First-principles data

As measured, C4H5N3O2 (P1) at ambient pressure has a volume of 9.69 Å³/atom (105 K, diffraction). When C<sub>4</sub>H<sub>5</sub>N<sub>3</sub>O<sub>2</sub> (space group P1) (under an applied pressure of 8 GPa) is calculated with PET-MAD-S 1.6+D3(BJ) (machine-learned potential), the volume is 7 Å³ per atom. We ran BEEF-vdW on V<sub>7</sub>Ir (space group Im-3m) and found that its Poisson's ratio (Hill average) is 0.387, its longitudinal speed of sound in a polycrystal is 5.748 km/s, its transverse speed of sound in a polycrystal is 2.471 km/s and its elastic Debye temperature is 349.5 K. When ScGaWO<sub>6</sub> (space group P-31c) is calculated with vdW-DF-cx (remark: doubtful), the hole mass (harmonic mean over directions) is 2.717 m_e. We ran HSE06 on MgZn<sub>4</sub>SSe<sub>4</sub> (space group I-4m2) (cell parameters taken from CdZn<sub>4</sub>SSe<sub>4</sub>) and found that its computed band gap is 2.8 eV. We ran HSE06 on YBa2Ag3O6 (space group P4/mmm) (at 12 GPa) and found that its density of states within about 0.4 eV of the Fermi level is 0.076 states/eV per atom. When MgTi<sub>3</sub>N (space group Pm-3m) is calculated with LDA, the density of states within about 0.2 eV of the Fermi level is 0.649 states/eV per atom, the shear modulus (Hill average) is 93.77 GPa, the Young's modulus (Hill average) is 235.2 GPa, the elastic constant C11 is 289.1 GPa, the elastic constant C12 is 94.27 GPa and the elastic constant C44 is 91.40 GPa. We ran PBEsol on EuCo4P3 (space group P4/mmm) (+2% biaxial strain in the (001) plane) and found that its lattice constant a is 3.716 Å, its lattice constant c is 7.694 Å, its density is 7.513 g/cm³, its mean distance to the nearest neighbour is 2.292 Å, its shortest distance from Co to its first shell of neighbours is 2.181 Å and its longest distance from Co to its first shell of neighbours is 2.249 Å. We ran PET-OMat-S (machine-learned potential) on Ni<sub>2</sub>AgCu<sub>5</sub> (space group C2/m) ((010) in-plane biaxial strain of -2%) and found that its volume is 12 Å³ per atom. We ran GW (G₀W₀@HSE06) on C<sub>6</sub>H<sub>10</sub>O<sub>6</sub> (space group C2) (under an applied pressure of 6 GPa) and found that its computed band gap is 7.9 eV. We ran PBEsol on Sc<sub>3</sub>NiZn<sub>2</sub> (space group P-3m1) (under an applied pressure of 6 GPa) and found that its density of states within about 0.2 eV of the Fermi level is 0.669 states/eV per atom. When OsCl<sub>4</sub> (space group Cmmm) ((001) in-plane biaxial strain of +1%) is calculated with PET-OMat-S+D3(BJ) (machine-learned potential), the energy relative to the unstrained cell is 0.146 meV/atom and the mean in-plane stress, positive in tension is 0.065 GPa. We ran r2SCAN+D3(BJ) on MgAl<sub>2</sub>SnO<sub>6</sub> (space group P-3m1) and found that its formation energy is -2.7 eV per atom. When Mg<sub>2</sub>Y<sub>6</sub>N (space group Fm-3m) ((001) in-plane biaxial strain of -1.6%) is calculated with r²SCAN, the density of states within about 0.2 eV of the Fermi level is 0.815 states/eV per atom, the energy relative to the unstrained cell is 4.340 meV/atom and the mean in-plane stress, positive in tension is -1.640 GPa. When ZrIr6Al (space group P4/mmm) (+2% uniaxial strain along [001]) is calculated with HSE06, the volume is 15 Å³ per atom. When TiNi<sub>2</sub>Pd<sub>2</sub>Cu<sub>3</sub> (space group P4mm) (cell parameters taken from MnNi<sub>2</sub>Pd<sub>2</sub>Cu<sub>3</sub>) is calculated with r2SCAN-L, the density of states within about 0.2 eV of the Fermi level is 0.305 states/eV per atom. We ran PBEsol on SnV<sub>2</sub>Te<sub>4</sub> (space group C2/m) and found that its mean distance from the Sn site to its 8 nearest neighbours is 3.256 Å. We ran HSE06 on Cd<sub>3</sub>Zn<sub>3</sub>S<sub>4</sub>Se<sub>2</sub> (space group C2/m) and found that its computed band gap is 0.9 eV. We ran evGW0@r2SCAN on CdAuF5 (space group P-1) (-0.75% biaxial strain in the (001) plane) and found that its computed smallest direct gap is 6.909 eV. When Zr<sub>8</sub>Au<sub>2</sub>GaPd (space group P422) is calculated with r²SCAN, the density of states within about 0.4 eV of the Fermi level is 1.155 states/eV per atom. When Ge<sub>2</sub>Si<sub>11</sub>C (space group Imm2) ((100) in-plane biaxial strain of +2.4%) is calculated with r²SCAN, the volume is 20 Å³ per atom. We ran HSE06+D3 on n-butane (C<sub>4</sub>H<sub>10</sub>) (under an applied pressure of 3 GPa) and found that its computed smallest direct gap is 9.050 eV. Measurements on URhAl (P-62m) find a volume of 18.79 Å³/atom (diffraction). When URhAl (space group P-62m) is calculated with r²SCAN (remark: doubtful), the volume is 19 Å³ per atom. We ran GLLB-SC on double perovskite Sr<sub>2</sub>AlNbO<sub>6</sub> (+1.2% axial strain in the [111] direction) (remark: doubtful: the result may have an error that comes from the set-up or the analysis) and found that its electron effective mass is 1.18 electron masses. When C<sub>10</sub>H<sub>14</sub>O<sub>4</sub>Pt (space group P-1) ((001) biaxial strain, ε<sub>∥</sub> = -2.4%, ε<sub>⊥</sub> = 0) is calculated with r2SCAN+D3(BJ), the energy relative to the unstrained cell is 1.211 meV/atom and the mean in-plane stress, positive in tension is -1.004 GPa.